{"formula": "CaHfO2S", "sg": "P4/mmm", "case": "at 9 GPa", "xc": "PBE", "remark": "without LO-TO splitting", "highest optical phonon frequency at Γ [cm-1]": 613}
{"formula": "MgZnO2", "sg": "R-3m", "case": "ε_[0001] = +4.5%, uniaxial", "xc": "PBE", "remark": "without LO-TO splitting", "highest optical phonon frequency at Γ [cm-1]": 500}
{"formula": "rock-salt ScAs", "sg": "Fm-3m", "xc": "PBEsol", "remark": "without LO-TO splitting", "highest optical phonon frequency at Γ [cm-1]": 248}
{"formula": "HfMoCo2Si2", "sg": "Pmc2_1", "xc": "SevenNet-0 (machine-learned potential)", "remark": "without LO-TO splitting", "highest optical phonon frequency at Γ [cm-1]": 394}
{"formula": "ZrGeSi2O8", "sg": "C2", "xc": "rigid-ion Morse (force field)", "remark": "without LO-TO splitting", "highest optical phonon frequency at Γ [cm-1]": 1051}
{"formula": "carbon", "case": "two-dimensional (2D) nanosheet, biaxial in-plane strain ε = +1.6%", "xc": "PET-OMat-S (machine-learned potential)", "remark": "without LO-TO splitting", "highest optical phonon frequency at Γ [cm-1]": 1460}
{"formula": "Cs2AuInI6", "sg": "P4/mmm", "xc": "MACE-MPA-0 (machine-learned potential)", "remark": "without LO-TO splitting", "highest optical phonon frequency at Γ [cm-1]": 139}
{"formula": "In2CS", "sg": "R3m", "xc": "SevenNet-0 (machine-learned potential)", "remark": "without LO-TO splitting", "highest optical phonon frequency at Γ [cm-1]": 580}
{"formula": "SnGeSi2O8", "sg": "Pmmm", "xc": "MACE-MPA-0+D3(BJ) (machine-learned potential)", "remark": "without LO-TO splitting", "highest optical phonon frequency at Γ [cm-1]": 929}
{"formula": "MnIrPt4Al2", "sg": "R-3m", "xc": "PET-OMat-S (machine-learned potential)", "remark": "without LO-TO splitting", "highest optical phonon frequency at Γ [cm-1]": 288}
{"formula": "TiAl3", "sg": "P4/mmm", "xc": "PET-OMat-S (machine-learned potential)", "remark": "without LO-TO splitting", "highest optical phonon frequency at Γ [cm-1]": 312}
{"formula": "HfWO4", "sg": "P21", "xc": "PBE", "remark": "without LO-TO splitting", "highest optical phonon frequency at Γ [cm-1]": 738}
{"formula": "MoWO6", "sg": "P4/mmm", "case": "ε_biax = +1.5% in the (001) plane, all other strains zero", "xc": "PBEsol", "remark": "without LO-TO splitting", "highest optical phonon frequency at Γ [cm-1]": 918}
{"formula": "Ge3Si", "sg": "P-3m1", "case": "ε_[0001] = +0.8%, uniaxial", "xc": "RPBE", "remark": "without LO-TO splitting", "highest optical phonon frequency at Γ [cm-1]": 369}
{"formula": "SrMgFeH6", "sg": "F-43m", "xc": "PBEsol", "remark": "doubtful; without LO-TO splitting", "highest optical phonon frequency at Γ [cm-1]": 1758}
{"formula": "Ni3GeSi2", "sg": "Pm", "xc": "SevenNet-0 (machine-learned potential)", "remark": "without LO-TO splitting", "highest optical phonon frequency at Γ [cm-1]": 401}
{"formula": "wurtzite indium arsenide", "xc": "r²SCAN+D3(BJ)", "remark": "without LO-TO splitting", "highest optical phonon frequency at Γ [cm-1]": 217, "experiment": "InAs (P63mc): highest zone-centre phonon 217.2 cm⁻¹ (nanostructure, 78 K, Raman scattering)"}
{"formula": "KZnWNbO6", "sg": "F-43m", "xc": "PET-OMat-S (machine-learned potential)", "remark": "without LO-TO splitting", "highest optical phonon frequency at Γ [cm-1]": 683}
{"formula": "Ba2SrSn3O9", "sg": "P-3m1", "xc": "SevenNet-l3i5 (machine-learned potential)", "remark": "without LO-TO splitting", "highest optical phonon frequency at Γ [cm-1]": 709}
{"formula": "BaSrZr2O6", "sg": "Imm2", "xc": "MACE-MPA-0+D3(BJ) (machine-learned potential)", "remark": "without LO-TO splitting", "highest optical phonon frequency at Γ [cm-1]": 759}
{"formula": "ScMoN3", "sg": "P4mm", "xc": "PET-OMat-S (machine-learned potential)", "remark": "without LO-TO splitting", "highest optical phonon frequency at Γ [cm-1]": 904}
{"formula": "rock-salt InN", "sg": "Fm-3m", "case": "+1.5% uniaxial strain along [001], other dimensions held", "xc": "GFN1-xTB (tight binding)", "remark": "without LO-TO splitting", "highest optical phonon frequency at Γ [cm-1]": 261, "experiment": "InN (F-43m): highest zone-centre phonon 457 cm⁻¹ (film, Raman scattering)"}
{"formula": "AsP3", "sg": "Cm", "xc": "rVV10", "remark": "without LO-TO splitting", "highest optical phonon frequency at Γ [cm-1]": 428}
{"formula": "RuCo", "sg": "C2/m", "xc": "MACE-MPA-0 (machine-learned potential)", "remark": "without LO-TO splitting", "highest optical phonon frequency at Γ [cm-1]": 222}
{"formula": "GeSi7C8", "sg": "P3m1", "xc": "PBE", "remark": "without LO-TO splitting", "highest optical phonon frequency at Γ [cm-1]": 917}
{"formula": "AlIn", "sg": "P4/mmm", "case": "+4.5% axial strain along [001] at fixed cross-section", "xc": "PET-OMat-S (machine-learned potential)", "remark": "doubtful: it relaxed to a cell whose proportions differ from the given one's by over 8%; without LO-TO splitting", "highest optical phonon frequency at Γ [cm-1]": 153}
{"formula": "cubic potassium tantalate", "xc": "PBE", "remark": "without LO-TO splitting", "highest optical phonon frequency at Γ [cm-1]": 506, "experiment": "highest zone-centre phonon 546 cm⁻¹ (single crystal, 300 K, hyper-Raman scattering)"}
{"formula": "ScGaN2", "sg": "R-3m", "xc": "PBEsol", "remark": "without LO-TO splitting", "highest optical phonon frequency at Γ [cm-1]": 638}
{"formula": "MgZnSe2", "sg": "P3m1", "case": "-1.6% biaxial strain parallel to (0001)", "xc": "PBEsol", "remark": "without LO-TO splitting", "highest optical phonon frequency at Γ [cm-1]": 298}
{"formula": "FeCo3Ni", "sg": "R3m", "xc": "MEAM (force field)", "remark": "without LO-TO splitting", "highest optical phonon frequency at Γ [cm-1]": 281}
{"formula": "NaF", "sg": "Fm-3m", "case": "on the lattice of AgF", "xc": "PET-OMat-S (machine-learned potential)", "remark": "without LO-TO splitting", "highest optical phonon frequency at Γ [cm-1]": 113, "experiment": "unstrained NaF (rock-salt, Fm-3m): zone-centre TO phonon 239 cm⁻¹ (neutron scattering)"}
{"formula": "CsCl-type PtAl", "xc": "PBEsol", "remark": "without LO-TO splitting", "highest optical phonon frequency at Γ [cm-1]": 225}